{"formula": "SnPtS2Te2", "sg": "Imm2", "xc": "mBEEF", "D(E) averaged from about 0.4 eV below to about 0.4 eV above EF [states/eV per atom]": 0.162}
{"formula": "wolframite-type GaTaO4", "xc": "HSE06", "computed band gap Eg [eV]": 5.20, "experiment": "band gap = 4.61 eV (powder, diffuse reflectance)"}
{"formula": "TiNb2AlC2", "sg": "P63/mmc", "case": "in the unit cell of TiMo2AlC2", "xc": "MS1", "D(E) averaged from about 0.4 eV below to about 0.4 eV above EF [states/eV per atom]": 0.255}
{"formula": "RuCu2Al4", "sg": "Cmmm", "xc": "PBEsol", "atomic volume [Å3/atom]": 14.2}
{"formula": "Ti3SbO2", "sg": "P-3m1", "case": "at p = 9 GPa", "xc": "PBEsol", "atomic volume [Å3/atom]": 12.0}
{"formula": "WSe2", "sg": "P-6m2", "case": "at p = 8 GPa", "xc": "r²SCAN", "harmonic mean of the directional hole effective masses [m_0]": 1.028, "experiment": "WSe2 (1H monolayer, P63/mmc): hole mass = 0.42 m_e (monolayer, doped, scanning SET compressibility)"}
{"formula": "SbS2", "sg": "C2/m", "case": "relaxed from C2", "xc": "r2SCAN+D3(BJ)", "atomic volume [Å3/atom]": 23.7}
{"formula": "Ca3PtPd8", "sg": "R-3m", "xc": "r²SCAN", "atomic volume [Å3/atom]": 18.3}
{"formula": "Zn5HgSe3Te3", "sg": "P3m1", "case": "in the unit cell of Cd5HgSe3Te3", "xc": "HSE06", "computed band gap Eg [eV]": 0.68}
{"formula": "K2SnHfSe4", "sg": "Imma", "xc": "B1WC", "remark": "doubtful: it includes the strain energy of another functional's geometry", "energy relative to the P2/m ordering with 46% unlike pairs [meV per atom]": 19.31}
{"formula": "SiO2", "sg": "I41/amd", "xc": "r²SCAN", "energy relative to the Pa-3 phase [meV per atom]": -325.2}
{"formula": "Mo4AlGeC2", "sg": "P-6m2", "xc": "HSEsol", "atomic volume [Å3/atom]": 12.9}